How well do first-principles methods describe AlB2-type WB2?

### Volume
| source | value | notes |
|---|---|---|
| MACE-MPA-0 (machine-learned potential) | 8.754 Å³/atom | calculated |
| MS2 | 8.73 Å³/atom | calculated |
| r2SCAN+D3(BJ)-ATM+SOC | 8.69 Å³/atom | calculated |
| GGA-PBEsol | 8.682 Å³/atom | calculated |
| PET-OMat-S (machine-learned potential) | 8.915 Å³/atom | calculated |
| r²SCAN | 8.75 Å³/atom | calculated |
| revTPSS | 8.725 Å³/atom | calculated |
| BLYP | 9.198 Å³/atom | calculated |
| MS-PBEl | 8.778 Å³/atom | calculated |
| GGA-PBE | 8.86 Å³/atom | calculated |
| HSE06 | 8.676 Å³/atom | calculated |
| SCAN | 8.661 Å³/atom | calculated |
| LDA | 8.537 Å³/atom | calculated |
| HISS | 8.571 Å³/atom | calculated |
| measured | 8.03 Å³/atom | diffraction |

### Lattice constant c
| source | value | notes |
|---|---|---|
| r²SCAN | 3.354 Å | calculated |
| GGA-PBE | 3.361 Å | calculated |
| GGA-PBEsol | 3.317 Å | calculated |
| measured | 3.05 Å | AlB2 type |

### Lattice constant a
| source | value | notes |
|---|---|---|
| GGA-PBEsol | 3.013 Å | calculated |
| GGA-PBE | 3.021 Å | calculated |
| r²SCAN | 3.006 Å | calculated |
| measured | 3.02 Å | diffraction |